{"formula": "Na2NiFeO4", "sg": "P2/c", "xc": "r²SCAN", "volume per atom [Å^3/atom]": 10.1}
{"formula": "alpha-GeTe", "sg": "R3m", "xc": "r²SCAN+D4", "total magnetic moment per atom [Bohr magnetons per atom]": 0.00}
{"formula": "Pt2LaO4", "sg": "I41/a, tetragonal", "xc": "r²SCAN", "volume per atom [Å^3/atom]": 13.2}
{"formula": "CrP2O7", "sg": "P21", "xc": "r²SCAN+rVV10", "volume per atom [Å^3/atom]": 12.1}
{"formula": "LiCoS2O8", "sg": "P-4, tetragonal", "xc": "r²SCAN+U", "total magnetic moment per atom [Bohr magnetons per atom]": 0.00}
{"formula": "CoMoSi", "sg": "Cmcm, orthorhombic", "xc": "r²SCAN", "elastic shear modulus [GPa]": 170, "E [GPa]": 425}
{"formula": "BeB3O5F", "sg": "Pc, monoclinic", "xc": "r²SCAN", "enthalpy of formation [eV atom⁻¹]": -2.64}
{"formula": "USc2Hf2Pt5", "sg": "Cmcm", "xc": "r²SCAN", "density [g/cm3]": 14.25, "formation energy with respect to competing phases [meV per atom]": 32, "cohesive energy of the solid [eV atom⁻¹]": 6.62, "N(EF) [per eV per atom]": 0.83}
{"formula": "D022 Pt3V", "xc": "r²SCAN", "largest site-resolved magnetic moment [μB]": 1.36, "volume magnetization μ0M [T]": 0.00, "absolute DOS spin polarization at EF [%]": 0.0, "energy by which FM order is favored over the best competing order [meV per magnetic atom]": -21, "observed": "saturation moment per atom = 0.025 μB (4.2 K, high-field magnetization to 150 kOe); Pt3V (phase not stated): ordered moment = 1 μB (for V, 1.7 K, atomically ordered)"}
{"formula": "A15 trichromium silicide", "xc": "r²SCAN", "density [g/cm3]": 6.67, "formation energy with respect to competing phases [meV per atom]": -17, "cohesive energy of the solid [eV atom⁻¹]": 3.94, "N(EF) [per eV per atom]": 0.58, "observed": "density = 6.4 g/cm³ (cubic, 298 K)"}
{"formula": "MoWC", "sg": "P31m, trigonal", "xc": "r²SCAN", "density [g/cm3]": 12.97, "formation energy with respect to competing phases [meV per atom]": 66, "cohesive energy of the solid [eV atom⁻¹]": 7.13, "N(EF) [per eV per atom]": 0.58}
{"formula": "Ni4MnLa", "sg": "Cmmm, orthorhombic", "xc": "r²SCAN", "total magnetic moment per atom [Bohr magnetons per atom]": 0.81}
{"formula": "CoPdO4", "sg": "Fdd2", "xc": "r²SCAN", "volume per atom [Å^3/atom]": 9.4}
{"formula": "Rh3HfC", "sg": "Pm-3m, cubic", "xc": "r²SCAN", "largest site-resolved magnetic moment [μB]": 0.07, "volume magnetization μ0M [T]": 0.06, "absolute DOS spin polarization at EF [%]": 9, "energy by which FM order is favored over the best competing order [meV per magnetic atom]": 1}
{"formula": "Fe5Li3O12", "sg": "R3, rhombohedral", "xc": "r²SCAN+U", "volume per atom [Å^3/atom]": 9.6}
{"formula": "BaCrO4", "sg": "P21/m", "xc": "GGA-PBE", "total magnetic moment per atom [Bohr magnetons per atom]": 0.00}
{"formula": "AlCdSbTe", "sg": "R3m, rhombohedral", "xc": "r²SCAN+rVV10", "total magnetic moment per atom [Bohr magnetons per atom]": 0.00}
{"formula": "CoF4 (cobalt tetrafluoride)", "sg": "P-1, triclinic", "case": "element: Li", "xc": "derived from the filling of voids (a learned potential's choice of filling)", "gravimetric capacity when filled with Li [mAh/g]": 65}
{"formula": "Co4CaO5", "sg": "Pbcn, orthorhombic", "xc": "r²SCAN+U", "enthalpy of formation [eV atom⁻¹]": -1.60}
{"formula": "Fe2B2O5 (iron pyroborate)", "sg": "P-1, triclinic", "xc": "r²SCAN+rVV10", "total magnetic moment per atom [Bohr magnetons per atom]": 0.00}
{"formula": "TlSbS2", "sg": "P-1", "xc": "r²SCAN+rVV10", "enthalpy of formation [eV atom⁻¹]": -0.40}
{"formula": "MgCd2WO6", "sg": "R3", "xc": "the Bethe-Salpeter equation (on r²SCAN's bands)", "BSE binding energy of the lowest singlet exciton [eV]": 0.916, "E(first bright exciton) − E(S1) [meV]": 232, "E(first non-dark singlet) − E(S1) [meV]": 0.000, "total oscillator strength of the lowest bright exciton [per nm³]": 0.88, "oscillator strength of the first bright exciton along its strongest polarization direction [per nm³]": 1.3, "energy of the lowest singlet exciton relative to the lowest triplet [meV]": 250.9}
{"formula": "CaIn2Te2I2", "sg": "P3m1", "case": "no spin", "xc": "r²SCAN+rVV10", "volume per atom [Å^3/atom]": 37.7}
{"formula": "Al3Pt2La", "sg": "P6/mmm, hexagonal", "xc": "GGA-PBE", "density [g/cm3]": 8.96, "cohesive energy of the solid [eV atom⁻¹]": 5.24, "N(EF) [per eV per atom]": 0.55}
{"formula": "chalcopyrite-ordered Ga2SbAs", "xc": "an optimally tuned hybrid (PBE-based, with a spin-orbit correction)", "calculated optimally tuned hybrid-functional separation between the lowest direct gap and the fundamental gap [eV]": 0.00}
{"formula": "Sr5Sn2P6", "sg": "Pbam", "xc": "r²SCAN", "enthalpy of formation [eV atom⁻¹]": -1.04}
{"formula": "HgCd4Se5", "sg": "P3m1", "xc": "r²SCAN+rVV10", "volume per atom [Å^3/atom]": 28.5}
{"formula": "InZrRu2", "sg": "Fm-3m, cubic", "xc": "GGA-PBE", "volume per atom [Å^3/atom]": 17.1}
{"formula": "Mn6ZnO7", "sg": "R-3m, rhombohedral", "xc": "r²SCAN+U", "total magnetic moment per atom [Bohr magnetons per atom]": 0.00}
{"formula": "Co2MnMo3B4", "sg": "Pmm2, orthorhombic", "xc": "r²SCAN", "enthalpy of formation [eV atom⁻¹]": -0.40}
{"formula": "HgSe6Br2", "sg": "C2/m, monoclinic", "xc": "r²SCAN+rVV10", "enthalpy of formation [eV atom⁻¹]": -0.16}
{"formula": "Sc3CNCl2", "sg": "P2/m", "xc": "r²SCAN+rVV10", "volume per atom [Å^3/atom]": 15.9}